Simulation summary

We ran DFT-r2SCAN on YCu6Si2 [P4/mmm] and found that its theoretical density is 7.04 g/cm³, its energy relative to competing phases is 40 meV/atom, its atomisation energy per atom is 4.40 eV atom⁻¹ and its total DOS at the Fermi energy is 0.33 per eV per atom.

We ran DFT-r2SCAN on HfCo4Al [F-43m] and found that its maximum on-site magnetic moment is 1.53 Bohr magnetons, its saturation magnetisation μ_0M_s is 0.79 T, its absolute spin polarisation at the Fermi level is 62 % and its energy change from FM to the most stable non-FM ordering is 53 meV per magnetic atom.

When Mg2VO4 [I41/amd] is calculated with DFT-r2SCAN, the volume is 10 A^3/atom.

We ran DFT-r2SCAN on GdCrTeO₆ [P3̄1c] and found that its theoretical density is 6.37 g/cm³, its energy relative to competing phases is -17 meV/atom and its atomisation energy per atom is 5.30 eV atom⁻¹.

When Ge₃As₂Te₆ [R3̄m] is calculated with DFT-HSE06, the calculated direct gap Eg^dir is 0.53 eV and the calculated electronic band gap Eg with SOC included is 0.27 eV.

When a (100)-oriented Ni₂GaS₃ surface [Pnma] is calculated with DFT-r2SCAN, the WF is 5.5 eV.

We ran DFT-r2SCAN on the (001) surface of ZrSnF6 [P2/c] and found that its surface energy σ is 0.3 J/m².

When CaSiO₃ (monocalcium silicate) [P2₁2₁2₁] is calculated with DFT-HSE06, the calculated direct gap Eg^dir is 6.81 eV.

When a (112̄0)-oriented Ca₅Ni₉As₇ surface [P6̄] (ISPIN = 1) is calculated with DFT-r2SCAN, the surface energy σ is 0.9 J/m².

Measurements on ZnInGaO4 (R-3m) find a band gap of 3.27 eV (powder, optical gap). When ZnInGaO4 [R3m] is calculated with DFT-HSE06, the calculated direct gap Eg^dir is 3.05 eV.

When BiV₃O₉ [C2] (ISPIN = 1) is calculated with DFT-r2SCAN, the volume is 15 A^3/atom.

When YCu₈Ga₇O₁₆ [C2/m] is calculated with r2SCANh, the theoretical density is 6.15 g/cm³ and the energy relative to competing phases is 47 meV/atom.